When unstrained SiC (4H, P63mc) is measured, the band gap is 3.26 eV (indirect). According to GW (G₀W₀@PBE), 4H-SiC (P63mc) (+1.5% isotropic strain within the (0001) plane) has a calculated E_gap of 3.06 eV.

According to DFT-HSE06, Y4As2Te3 (P-43m) has a calculated E_gap of 0.59 eV.

According to WC, Ca2OsH6 (Fm-3m) has a calculated E_gap of 2.65 eV.

At the DFT-r2SCAN level, SrAl2ZrO6 (P4/mmm) (pressure: 4 GPa) shows a calculated E_gap of 2.16 eV.

According to DFT-r2SCAN, LaCuS2 (P21/c) (pressure: 16 GPa) has a calculated E_gap of 1.20 eV.

According to WC, ordered Sn0.25Si0.75 (P-4m2) (remark: doubtful: the gap is so narrow that the bands may be crossed or inverted) has a calculated E_gap of 0.13 eV.

According to rev-vdW-DF2, Sn2SeTe (P4mm) has a calculated E_gap of 0.00 eV.

At the DFT-r2SCAN level, MgCdNF (P3m1) (+3% biaxial strain in the (0001) plane, other dimensions held) shows a calculated E_gap of 0.00 eV.

Measurements on GaAs (phase not stated) find a band gap of 1.42 eV (approximate, undoped). At the GW (G₀W₀@PBE) level, wurtzite GaAs (P63mc) shows a calculated E_gap of 1.28 eV.

According to DFT-PBE, ordered AgCl0.25I0.75 (Cm) (pressure: 0.5 GPa) has a calculated E_gap of 1.16 eV.

According to DFT-PBE, Cs2LiBiBr6 (P4/mmm) has a calculated E_gap of 0.67 eV.

At the PBE0 level, Al2NP (P3m1) (+2.4% strain along [1-100], no Poisson relaxation) (remark: doubtful: the step to a band edge, which was taken from another method's bands, may not hold here) shows a calculated E_gap of 0.00 eV.

Measurements on Lu2CdS4 (Fd-3m) find a band gap of 2.5 eV (powder, 300 K, optical). At the WC level, spinel Lu2CdS4 shows a calculated E_gap of 1.00 eV.

According to DFT-r2SCAN, Sb2RuCoO6 (P4mm) (pressure: 1 GPa) has a calculated E_gap of 0.00 eV.

At the DFT-PBEsol level, LuAgV4O12 (P-1) (biaxially strained by +1% in the (001) plane, cell otherwise fixed) shows a calculated E_gap of 1.53 eV.

According to DFT-HSE06, TiTaO4 (P-421m) (-0.75% isotropic strain within the (001) plane) has a calculated E_gap of 1.75 eV.

At the DFT-HSE06 level, Na6PBi (R-3m) (+3.6% isotropic strain within the (0001) plane) shows a calculated E_gap of 0.34 eV.

Measurements on unstrained Cu3BiS3 (P212121) find an optical gap of 1.45 eV (approximate value). At the DFT-HSE06 level, Cu3BiS3 (P212121) (biaxially strained by -3.6% in the (100) plane, cell otherwise fixed) shows a calculated E_gap of 1.26 eV.

According to DFT-HSE06, a sheet of SnTe has a calculated E_gap of 0.84 eV.

At the DFT-PBE level, PdTeSe (P3m1) (biaxially strained by +3% in the (0001) plane, cell otherwise fixed) shows a calculated E_gap of 0.00 eV.

In the lab, MnAs (P63/mmc) shows a band gap of 0 eV (a metal, no gap). According to DFT-PBE, MnAs (P63/mmc) (relaxed from P63/mmc) has a calculated E_gap of 0.00 eV.

In the lab, InAs (wurtzite, P63mc) shows a band gap of 0.48 eV (nanostructure, 10 K, polarized photocurrent spectroscopy). At the DFT-r2SCAN level, wurtzite InAs (P63mc) (remark: doubtful: the gap is so narrow that the bands may be crossed or inverted) shows a calculated E_gap of 0.13 eV.

According to RPBE, NiFe2 (P-3m1) (on the lattice of NiAl2) has a calculated E_gap of 0.00 eV.

In experiments on ZrSiO4 (I41/amd), the band gap is 7.1 eV (estimate from synchrotron-excited luminescence spectra). At the HSEsol level, ZrSiO4 (Cmmm) shows a calculated E_gap of 2.95 eV.